First-principles data

crystal & symmetry & functional & remark & average volume per atom [Å³ per atom] & measured \\
\hline
cubic Laves phase PrPt2 & - & vdW-DF2 & - & 22.0 & volume = 19.09 Å³/atom (diffraction) \\
potassium lead chloride KPb2Cl5 & #14 & DFT (PBE) & it relaxed far from the starting structure & 29.3 & volume = 27.44 Å³/atom (diffraction) \\
calcite CaCO3 & - & revTPSS & - & 12.5 & volume = 12.25 Å³/atom (297 K, diffraction) \\
δ-AlO(OH) & #31 & HSE06+D3 & - & 6.9 & volume = 7.05 Å³/atom (diffraction) \\
rock salt HoN & - & LAK & - & 14.7 & volume = 14.44 Å³/atom (diffraction) \\
Pd2TiIn & Fm-3m & vdW-DF-cx & - & 16.2 & - \\
SbSBr & #62 & PBE0 & - & 29.6 & volume = 26.18 Å³/atom (diffraction) \\
TlCr5Se8 & C2/m & optB86b-vdW & - & 20.4 & volume = 20.76 Å³/atom (diffraction) \\
BaV2O6·H2O & #19 & r²SCAN, at 300 K with vibrations & - & 13.8 & - \\
cesium silver vanadium sulfide Cs2AgVS4 & #70 & r²SCANh & - & 31.7 & volume = 30.87 Å³/atom (diffraction) \\
trigonal Te & P3121 & BEEF-vdW & - & 37.4 & volume = 33.77 Å³/atom (diffraction) \\
triclinic TlSbS2 & - & AM05 & - & 27.0 & volume = 26.66 Å³/atom (diffraction) \\
α-NaVO3 & #15 & revTPSS & - & 14.5 & NaVO3 (Cc): volume = 13.74 Å³/atom (diffraction) \\
intermetallic BaSn5 & #191 & B3LYP & - & 32.2 & - \\
hcp Re & - & rev-vdW-DF2 & - & 14.8 & volume = 14.71 Å³/atom (diffraction) \\
Ag2Nb(S2)(P2S6) & #62 & rVV10 & - & 21.8 & volume = 20.92 Å³/atom (diffraction) \\
TlTaS3 & Pnma & rev-vdW-DF2 & - & 23.1 & volume = 22.97 Å³/atom (diffraction) \\
kalininite (ZnCr2S4) & - & RPBE & - & 18.6 & volume = 17.72 Å³/atom (diffraction) \\
chromium fluoride CrF3 & #167 & r²SCAN+U & - & 11.6 & - \\
2MC-Sb5O7I & - & rev-vdW-DF2 & - & 19.2 & volume = 19.20 Å³/atom (diffraction) \\
rock salt CdO & - & LAK & - & 13.6 & volume = 12.95 Å³/atom (diffraction) \\
Fe2GeO4 & #227 & BLYP & - & 11.1 & volume = 10.63 Å³/atom (diffraction) \\
IrS2 & Pnma & optB86b-vdW & - & 16.9 & volume = 16.54 Å³/atom (diffraction) \\
vanadium chloride VCl3 & #148 & r²SCAN0 & - & 24.7 & volume = 22.62 Å³/atom (diffraction) \\